Simulation summary

alpha-boron by evGW@r2SCAN -> computed max. energy gap near EF 2.098 eV, computed energy gap between occupied and unoccupied states 2.098 eV [lab value: B (β (rhombohedral), R-3m): band gap = 1.6 eV]
rubidium chloride (RbCl) (space group R3m), S at the Cl position (site 2 of 2), 25% S doping by CAM-B3LYP -> computed max. energy gap near EF 2.797 eV, computed energy gap between occupied and unoccupied states 0.000 eV, total spin moment ms of the cell 1 μB [lab value: undoped RbCl (Fm-3m): band gap = 8.3 eV]
AcCuTeO6 (space group P312) by r2SCAN+D3(BJ)-ATM (remark: doubtful) -> computed max. energy gap near EF 1.765 eV
Ruddlesden-Popper Ba2ZrO4 (space group I4/mmm), Hf substituting for Ba, 1 in 10 by N12-SX (remark: doubtful: the moment doesn't fit the electron count, so bands are partly filled on this k-mesh) -> computed max. energy gap near EF 4.704 eV, computed energy gap between occupied and unoccupied states 0.000 eV, total spin moment ms of the cell 1.498 μB, maximum local spin moment 0.104 μB
HgAgPS₄ (space group Pc), neutral P antisite on the Hg site, supercell size: 28 atoms by hybrid DFT (HSE06) (remark: doubtful) -> computed max. energy gap near EF 1.119 eV [lab value: undoped HgAgPS4 (Pc): band gap = 2.63 eV (optical band gap)]
CsKPdH4 (space group I-4m2), neutral H interstitial, 56-atom cell by DFT (r2SCAN) -> computed max. energy gap near EF 1.235 eV, computed energy gap between occupied and unoccupied states 1.235 eV
CsSrN9 (space group C2/c) by HSEsol -> computed max. energy gap near EF 5.037 eV, computed energy gap between occupied and unoccupied states 5.037 eV
SrHOI (space group C2/m), Br at the I position, 25% Br doping by RS-DDH -> computed max. energy gap near EF 6.136 eV, computed energy gap between occupied and unoccupied states 6.136 eV
calcium selenite (CaSeO₃) (space group P2₁/c) by SOGGA -> computed max. energy gap near EF 4.367 eV, computed energy gap between occupied and unoccupied states 4.367 eV
wurtzite-stannite CdCu₂SiS₄, Ge at the Cu position, 1 out of 8 by hybrid DFT (HSE06) -> computed max. energy gap near EF 1.191 eV, computed energy gap between occupied and unoccupied states 0.710 eV, total spin moment ms of the cell 1 μB, maximum local spin moment 0.314 μB [lab value: undoped CdCu2SiS4 (Pmn21): band gap = 2.52 eV (powder, UV/Vis/NIR diffuse reflectance)]
MgZn3Si2O8 (space group Imm2) by GW (G0W0 from r2SCAN) -> computed max. energy gap near EF 4.837 eV, computed energy gap between occupied and unoccupied states 4.837 eV
SnZnCdO₄ (space group Pmma) by WC -> computed max. energy gap near EF 0.452 eV, computed energy gap between occupied and unoccupied states 0.452 eV
cubic calcium metasilicate perovskite by DD-RSH-CAM -> computed max. energy gap near EF 7.582 eV, computed energy gap between occupied and unoccupied states 7.582 eV
CdSiP2 (space group I-42d) by mBJ -> computed max. energy gap near EF 2.078 eV, computed energy gap between occupied and unoccupied states 2.078 eV [lab value: band gap = 2.25 eV]
Ba2CdSb2 (space group Ibam) by DFT (PBEsol) -> computed max. energy gap near EF 0.235 eV, computed energy gap between occupied and unoccupied states 0.235 eV
Al3PAsSb (space group C2221), neutral Sb-on-P antisite, 24-atom cell by DSH -> computed max. energy gap near EF 1.609 eV, computed energy gap between occupied and unoccupied states 1.609 eV